DFT results

compound  symmetry  case  theory  remark  result  expt.
Rb2GeIBr3  Cm  -  r2SCAN+rVV10  -  formation enthalpy -1.33 eV/atom  -
CaBe2P2  P-3m1  -  r2SCAN meta-GGA  -  electronic part of the relative permittivity (εel) 8.60; lowest optical phonon frequency at Γ 153 cm⁻¹; highest zone-centre phonon wavenumber with the longitudinal-optical (LO) correction 569 cm⁻¹; Pekar factor 1/ε∞ − 1/ε_0 0.0456  -
CsSeCN  P4/nmm  -  DD-RSH-CAM with spin-orbit coupling  -  calculated excess of the smallest direct bandgap over the fundamental bandgap at the DD-RSH-CAM level 0.10 eV  -
trigonal Al4H3Si4Sr4  P3m1  -  r2SCAN meta-GGA  -  density 3.13 g/cm^3; decomposition energy ΔEd (compound minus competing phases) 14 meV per atom; cohesive energy Ec 3.65 eV/atom; DOS at the Fermi level 0.03 per eV per atom  -
MgAlSi  Pnma  -  DFT (PBE)  -  density 2.46 g/cm^3; decomposition energy ΔEd (compound minus competing phases) 33 meV per atom; cohesive energy Ec 3.21 eV/atom; DOS at the Fermi level 0.28 per eV per atom  -
Cs2MnTe2  Ibam  -  r2SCAN+rVV10, averaged at 300 K  -  ⟨mh*⟩ 4.40 m_0  -
LiF  P4/mmm  -  r2SCAN meta-GGA  -  electronic part of the relative permittivity (εel) 1.60; lowest optical phonon frequency 61 cm⁻¹; highest zone-centre phonon wavenumber with the longitudinal-optical (LO) correction 636 cm⁻¹; Pekar factor 1/ε∞ − 1/ε_0 0.401  LiF (Fm-3m): electronic permittivity = 1.92
BaPtAs  P63/mmc  -  linear response in PBEsol  -  electron-phonon mass enhancement parameter λ 1.01  -
tetragonal NiV2  I4/mcm  -  r2SCAN meta-GGA  -  magnetic moment per atom 0.00 μB per atom  -
cubic CSnTh3  Pm-3m  -  r2SCAN meta-GGA  -  formation enthalpy -0.45 eV/atom  -
tetragonal CuHLiPd2  P4/mmm  -  DFT (PBEsol)  -  line resistivity at 8 nm linewidth and 300 K (square cross-section) 19.1 micro-ohm cm  -
hexagonal CuSr  P63/mmc  -  DFT (PBEsol)  -  atomic volume 29.9 Å³ per atom  -
hexagonal AsBaCu  P63/mmc  -  r2SCANh  -  calculated minimum direct energy gap 0.96 eV; density 6.08 g/cm^3  -
monoclinic KSbSr2Te4  C2/m  -  r2SCAN+rVV10  -  density 4.92 g/cm^3; cohesive energy Ec 3.45 eV/atom  -
GaZrS3  P3m1  temperature: 300  Boltzmann equation in PET-MAD, on a structure that the potential relaxed and DFT didn't  -  thermal-conductivity-weighted median phonon mean free path at 300 K from the BTE with a machine-learning interatomic potential 77.5 nm  -
cubic LiPtSbZn  F-43m  -  r2SCAN meta-GGA  -  atomic volume 16.7 Å³ per atom  -
monoclinic Cl4FScSn  C2  -  HSE06 hybrid DFT  -  calculated band-gap energy 3.79 eV  -
RbLiCl2  Cmcm  gap: G0W0  the Bethe-Salpeter equation (on r2SCAN's bands, from G0W0's gap)  -  calculated optical gap (first bright exciton, based on the G₀W₀ band gap) 7.46 eV  -
rhombohedral BLuN2  R-3m  -  DFT (PBE)  -  magnetic moment per atom 0.00 μB per atom  -
orthorhombic AsPSiZn  I212121  -  HSE06 hybrid DFT  -  calculated minimum direct energy gap 1.84 eV  -
Ti2O3S  C2  -  r2SCAN meta-GGA  -  atomic volume 14.4 Å³ per atom  -
triclinic As4H6NbO18Ta  P1  -  r2SCAN meta-GGA  -  calculated minimum direct energy gap 4.10 eV  -
Na3ZrN2  P-3m1  -  r2SCAN meta-GGA  the magnetic order is undecided  maximum local magnetic moment 0.06 μ_B; volume magnetization μ0M 0.01 T; magnitude of the spin polarization at the Fermi level 17 %; magnetic energy difference ΔE = E_other − EFM (lowest-energy other order) 0.0 meV per magnetic atom  -
Zr3Bi2Sb  Cmcm  -  r2SCAN+rVV10, for the best-conducting or the mean polarisation  -  lowest plasmon excitation energy (polarization-averaged or polarized along the best-conducting direction) 16.89 eV  -